Simulation summary

With HSE06, we obtain for InGaO₃ (indium gallium oxide) (P6₁) (-3% uniaxial strain along [0001]) a computed band gap of 3.65 eV. When unstrained InGaO3 (β-Ga2O3 type, C2/m) is measured, the band gap is 3.3 eV (approximate). Calculations on the Zr-Zn-Al compound Zr₅Zn₄Al (P4/mmm) with r2SCAN+SOC yield a computed band gap of 0.00 eV. With PBEsol+DMFT, we obtain for MnPd4 (P-1) (+1% uniaxial strain along [010]) a computed band gap of 0.00 eV. Calculations on ZrTe (P-6m2) (+1.2% uniaxial strain along [11-20]) with HSE06 yield a computed band gap of 0.00 eV. Calculations on C8H20Cu2I2N4S4 (P-1) (at 2 GPa) with HSE06+D3 yield a computed band gap of 3.25 eV. With TASK, we obtain for Nb₄SSe₆Te (Cm) a computed band gap of 0.00 eV. Calculations on Cr₂Ti₃O₈ (chromium titanium oxide) (C2/m) with r²SCAN (remark: doubtful: the gap is so narrow that the bands may be crossed or inverted) yield a computed band gap of 0.12 eV. Calculations on Nb₂MoReTe₈ (niobium molybdenum rhenium telluride) (P3m1) with HSE06 yield a computed band gap of 0.00 eV. With LDA, we obtain for Ga₂B₄As₃Sb₃ (P3m1) a computed band gap of 0.18 eV. With MGGAC, we obtain for In₂GaBNP₃ (P1) (+2% biaxial strain in the (010) plane) a computed band gap of 0.66 eV. With HSE06, we obtain for ordered Au₂Se₀.₅S₀.₅ (R3̄m) a computed band gap of 0.00 eV. Calculations on Sc₄Al₃N₇ (scandium aluminum nitride) (R3m) with mBEEF yield a computed band gap of 0.85 eV. Calculations on C₂₂H₂₄O₄ (P1̄) with r2SCAN+rVV10 (remark: doubtful: the cell isn't fully relaxed) yield a computed band gap of 2.68 eV. With PBEsol, we obtain for ScAg₂GaS₄ (scandium silver gallium sulfide) (C2) (I-4 order) a computed band gap of 1.73 eV. With M06, we obtain for K₂LiScBr₆ (potassium lithium scandium bromide) (I4/m) a computed band gap of 5.09 eV. Calculations on CdMnTe2 (Cm) (-1% biaxial strain in the (001) plane) with r²SCAN yield a computed band gap of 1.70 eV. Experiment gives unstrained CdMnTe2 (alloy, F-43m) a band gap of 2.2 eV (293 K, optical absorption edge). Calculations on Pb₃Ge₂O₇ (R3̄c) (on the lattice of Pb3Si2O7) with HSE06 yield a computed band gap of 2.78 eV. With BEEF-vdW, we obtain for Sr₂Ca₂Sb₂Se (I4/mmm) a computed band gap of 0.92 eV. With LDA, we obtain for Li₃AgY₄Se₈ (lithium silver yttrium selenide) (P3̄m1) a computed band gap of 0.94 eV. With PBEsol, we obtain for open-framework Si (Si24) (Cmcm) a computed band gap of 0.40 eV. When it is measured, the band gap is 1.3 eV (Si24, orthorhombic, direct, approximate value). With PBEsol+SOC, we obtain for the La-Mn-Al compound LaMnAl₆ (P4/mmm) (spins ferromagnetic) a computed band gap of 0.00 eV. Calculations on LuS₂ (lutetium sulfide) (P2₁/c) with r²SCAN yield a computed band gap of 0.75 eV. Calculations on 6H-silicon carbide (+0.75% shear strain between [1-100] and [11-20]) with B3PW91 yield a computed band gap of 3.35 eV. In experiments on unstrained SiC (6H, P63mc), the band gap is 3.0 eV (300 K). With r²SCAN, we obtain for the Ru-Pt compound Ru₂Pt₇ (P3̄1m) a computed band gap of 0.00 eV. With r²SCAN, we obtain for SrRhIrGe₂ (strontium rhodium iridium germanide) (I4̄m2) (+1.5% biaxial strain in the (110) plane) a computed band gap of 0.00 eV. Calculations on TiPtSn (P63/mmc) (on the lattice of TiPtAl) with HSE06 yield a computed band gap of 0.00 eV. With TASK, we obtain for MgCdZnHgTe₄ (Pmm2) (+1% uniaxial strain along [010]) a computed band gap of 1.72 eV. Calculations on Pt3PdCo4 (P4mm) (no spin) with HSEsol yield a computed band gap of 0.00 eV. Calculations on the Sc-Pd-Bi compound ScPd₆Bi (P4/mmm) with HSE06 yield a computed band gap of 0.00 eV. With PBE0-1/3, we obtain for cesium lead bromide (CsPbBr₃) (R3̄c) a computed band gap of 3.73 eV. Calculations on Cu4Ga (I4/m) with N12 yield a computed band gap of 0.00 eV. Calculations on W₂ZnC (tungsten zinc carbide) (R3̄m) with mBEEF yield a computed band gap of 0.00 eV.